* magnesium gallium nitride (Mg₄Ga₂N) [I4₁/amd, no. 141]: PET-MAD-S 1.6 (machine-learned potential) K0 69 GPa
* rock-salt YS [Fm-3m]: AM05 DOS within ~0.2 eV of EF 0.432 states/eV per atom, Fermi-surface average of vF 9.168 10⁵ m/s, Hill shear modulus 47.54 GPa, modulus of elasticity (Hill average) 123.3 GPa, elastic constant C11 254.9 GPa, elastic constant C12 24.73 GPa [measured: shear modulus 48.88 GPa (NaCl type, polycrystal), Young's modulus 125.5 GPa (single crystal, isotropic average of ultrasonic single-crystal elastic constants), C11 250 GPa, C12 20 GPa]
* Pt₇Pd intermetallic [Fm-3m, no. 225], P = 12 GPa: hybrid DFT (HSE06) DOS within ~0.2 eV of EF 0.940 states/eV per atom
* IrAu7 [Fm-3m]: DFT-LDA atomic volume 16.5 Å3/atom
* CBrN [Pmmn, no. 59], (010) in-plane biaxial strain of -1.6%: PBEsol+D3(BJ) computed Eg (direct) 5.541 eV
* CdGa₃ intermetallic [Cmmm, no. 65]: AM05 DOS within ~0.2 eV of EF 0.340 states/eV per atom, Fermi-surface average of vF 12.16 10⁵ m/s
* RbZnCdBO3Cl2 [R3], at 0.5 GPa: PBEsol0 computed band-gap energy 5.45 eV
* B2 PuTe: DFT (PBEsol) E_f -1.10 eV/atom
* barium lanthanum lutetium oxide (Ba₃La₃LuO₉) [R3, no. 146]: SevenNet-l3i5 (machine-learned potential) E_f -3.09 eV/atom
* ruthenium germanide (RuGe₂) [P4/mmm, no. 123]: DFT (PBEsol) E_f -0.23 eV/atom
* CdSiH₆ [R-3, no. 148]: hybrid DFT (HSE06) (remark: doubtful) computed band-gap energy 0.62 eV
* ZrGe₄SiN₈ [I-4, no. 82]: SCAN+rVV10 atomic volume 11.7 Å3/atom
* Ti₂TaIr intermetallic [P4₂/mmc, no. 131]: vdW-DF-C09 (remark: doubtful: it includes the strain energy of another functional's geometry) total energy with respect to the Ama2 structure 5.27 meV atom⁻¹
* SrSiF₆ [R-3, no. 148]: optPBE-vdW computed band-gap energy 7.48 eV
* CsRb3P2F10 [Pmm2]: DFT (r2SCAN) Hill shear modulus 7.93 GPa, modulus of elasticity (Hill average) 20.97 GPa, polycrystalline Poisson's ratio ν (Hill average) 0.322, longitudinal sound velocity vl (polycrystalline) 2.974 km/s, vt (polycrystal) 1.523 km/s
* B₅PAs₃Sb [R3m, no. 160], (0001) plane strained biaxially by +1%, remaining dimensions unchanged: hybrid DFT (HSE06) computed Eg (direct) 2.138 eV